{"compound": "Cd2ZnSTe2", "space_group": "P3m1", "method": "HSE06", "formation energy [eV per atom]": -0.6}
{"compound": "PbGe8Si3", "space_group": "P3m1", "method": "MS2", "remark": "doubtful: it includes the strain energy of another functional's geometry", "formation energy [eV per atom]": 0.1}
{"compound": "nitrate of soda", "space_group": "R-3c", "system": "on the lattice of AgNO3", "method": "HSE06", "mean distance to the nearest neighbour [Å]": 1.497, "mean distance from the Na site to its 6 nearest neighbours [Å]": 2.515}
{"compound": "AgAlTe2", "space_group": "I-42d", "system": "-1.6% uniaxial strain along [110]", "method": "PBEsol", "remark": "without LO-TO splitting", "highest zone-center phonon frequency [cm⁻¹]": 316}
{"compound": "alpha-molybdenum diboride", "space_group": "P6/mmm", "method": "r²SCAN+D3(BJ)-ATM+SOC", "volume [Å³ per atom]": 9, "experiment": "volume = 8.27 Å³/atom (diffraction)"}
{"compound": "AgYSr2Se4", "space_group": "P2/m", "method": "PET-OMAD-S (machine-learned potential)", "bulk modulus [GPa]": 53}
{"compound": "SiGe3N4O2", "space_group": "P1", "method": "LDA", "mean electron effective mass [electron masses]": 0.38}
{"compound": "CaPdAlSi2", "space_group": "I-4m2", "method": "MACE-MPA-0 (machine-learned potential)", "formation energy [eV per atom]": -0.6}